orthorhombic HfVO4 in Pmc21, no. 26 by PBEsol -> density 4.680 g/cm³, mean distance to the nearest neighbour 1.864 Å, lattice constant a 3.844 Å, lattice constant b 9.164 Å, lattice constant c 5.912 Å, mean distance from the Hf site to its 5 nearest neighbours 2.007 Å
monoclinic HfZrTa2O8 in Pm, no. 6 by r2SCAN -> density 9.512 g/cm³, mean distance to the nearest neighbour 2.068 Å, lattice constant a 5.395 Å, lattice constant b 3.300 Å, lattice constant c 7.799 Å, β of the conventional cell 107.2 °
hexagonal WReS2Te2 in P-6m2, no. 187 by PBE+D3(BJ) -> density 9.607 g/cm³, mean distance to the nearest neighbour 2.566 Å, lattice constant a 3.237 Å, lattice constant c 13.13 Å, mean distance from the W site to its 6 nearest neighbours 2.428 Å
FeCoNi6 in R-3m by PBEsol -> density 9.142 g/cm³, mean distance to the nearest neighbour 2.391 Å, lattice constant a 3.914 Å, lattice constant c 19.17 Å, mean distance from the Fe site to its 8 nearest neighbours 2.397 Å
L12 Fe3Ga by PBE -> density 8.031 g/cm³, mean distance to the nearest neighbour 2.588 Å, lattice constant a 3.661 Å, mean distance from the Ga site to its 12 nearest neighbours 2.588 Å; vs lab value: a = 3.701 Å (diffraction)
zinc-blende beryllium sulphide, -2% uniaxial strain along [001] by PBE -> density 2.372 g/cm³, mean distance to the nearest neighbour 2.106 Å, shortest distance from Be to its first shell of neighbours 2.106 Å, longest distance from Be to its first shell of neighbours 2.106 Å, mean transverse strain 0.581 %; vs lab value: unstrained BeS (cubic, F-43m): density = 2.36 g/cm³ (298 K)
wurtzite cadmium sulphide in P63mc, no. 186 by r2SCAN -> density 4.709 g/cm³, lattice constant a 4.168 Å, lattice constant c 6.773 Å, mean distance from the Cd site to its 4 nearest neighbours 2.548 Å; vs lab value: density = 4.83 g/cm³ (wurtzite), a = 4.136, c = 6.713 Å (hexagonal)
trigonal GePb3C3Sn in P3m1, no. 156 by rVV10 -> density 7.942 g/cm³, mean distance to the nearest neighbour 2.356 Å, lattice constant a 3.941 Å, lattice constant c 13.20 Å, mean distance from the Pb site to its first shell of neighbours 2.382 Å
trigonal TiSnS2Se2 in P3m1, no. 156 by rev-vdW-DF2 -> density 4.767 g/cm³, mean distance to the nearest neighbour 2.567 Å, lattice constant a 3.630 Å, lattice constant c 23.73 Å, mean distance from the Ti site to its 6 nearest neighbours 2.529 Å
cubic BaCaTi2O6 in Fm-3m, no. 225, -1.2% biaxial strain in the (001) plane by PBEsol -> density 5.172 g/cm³, mean distance to the nearest neighbour 2.105 Å, shortest distance from Ba to its first shell of neighbours 2.738 Å, longest distance from Ba to its first shell of neighbours 2.766 Å, strain normal to the (001) plane 0.799 %
B2 MgSc, -1% uniaxial strain along [110] by r2SCAN -> density 2.480 g/cm³, mean distance to the nearest neighbour 3.105 Å, shortest distance from Sc to its first shell of neighbours 3.105 Å, longest distance from Sc to its first shell of neighbours 3.118 Å, mean transverse strain 0.279 %
rhombohedral Zn7S6Se in R3m, no. 160 by PBE -> density 4.186 g/cm³, mean distance to the nearest neighbour 2.364 Å, lattice constant a 3.880 Å, lattice constant c 66.55 Å, mean distance from the Zn site to its 4 nearest neighbours 2.377 Å
trigonal RbLiSO in P3m1, no. 156 by PBE -> density 2.485 g/cm³, mean distance to the nearest neighbour 2.133 Å, lattice constant a 4.628 Å, lattice constant c 10.12 Å, mean distance from the Rb site to its first shell of neighbours 3.102 Å
trigonal copper gallium disulfide in P3m1, no. 156 by PBEsol -> density 4.427 g/cm³, mean distance to the nearest neighbour 2.232 Å, lattice constant a 3.733 Å, lattice constant c 6.137 Å, mean distance from the S site to its 4 nearest neighbours 2.297 Å; vs lab value: CuGaS2 (I-42d): density = 4.45 g/cm³ (single crystal)
rhombohedral CdMg4SeTe4 in R-3m, no. 166 by r2SCAN -> density 5.194 g/cm³, mean distance to the nearest neighbour 2.929 Å, lattice constant a 4.164 Å, lattice constant c 51.04 Å, mean distance from the Mg site to its 6 nearest neighbours 2.930 Å
RuCo in R-3m by PBEsol (remark: not the ground state) -> density 11.13 g/cm³, mean distance to the nearest neighbour 2.548 Å, lattice constant a 2.582 Å, lattice constant c 12.40 Å, shortest distance from Ru to another atom 2.548 Å